Calculated properties

At the GGA-PBEsol level, alpha-AlF3 (space group R-3c) (remark: without LO-TO splitting) shows a maximum zone-center phonon frequency (no LO-TO splitting) of 694 1/cm. According to DFT-LDA, In5Al2SbAs6 (space group Imm2, #44) (remark: doubtful: it includes the strain energy of another functional's geometry) has a heat of formation of -0.2 eV atom⁻¹. At the GGA-PBEsol level, HfZrN2 (space group P4/nmm) (remark: without LO-TO splitting) shows a maximum zone-center phonon frequency (no LO-TO splitting) of 538 1/cm. According to PET-MAD-S 1.6 (machine-learned potential), beta′-AgZn (space group Pm-3m) has a shear modulus (VRH average) of 20.22 GPa, an E_VRH of 56.40 GPa, a c11 of 90.78 GPa, a c12 of 88.05 GPa, a c44 of 61.00 GPa and a Poisson's ratio from the Hill-averaged bulk and shear moduli of 0.394. When it is measured, the C11 is 101.9 GPa (ultrasonic pulse-echo data of Matsuo 1980) and the C44 is 54.8 GPa (ultrasonic pulse-echo data of Matsuo 1980). At the r2SCAN meta-GGA level, Zn2As2O7 (space group C2/m, #12) (uniaxial strain ∥ [010]: +2%, transverse dimensions constant) shows an effective mass of electrons of 0.30 mₑ. At the HSE06@PBE level, RbTlBi2O4 (space group C2) (+1% uniaxial strain along [100]) shows a computed band-gap energy of 3.1 eV. At the HSE03 level, ZrO2 (space group P42/nmc) shows a computed minimum direct band gap of 5.479 eV. Experimentally, ZrO2 (tetragonal, P42/nmc) has a smallest direct gap of 5.87 eV (film, nanostructure, 5 nm layers in Al2O3 nanolaminate, Al2O3 absorption subtracted, optical transmission and reflection). At the r2SCAN meta-GGA level, WSe3 (space group P4/ncc, #130) shows a direction-averaged hole mass mh (harmonic mean) of 0.916 mₑ.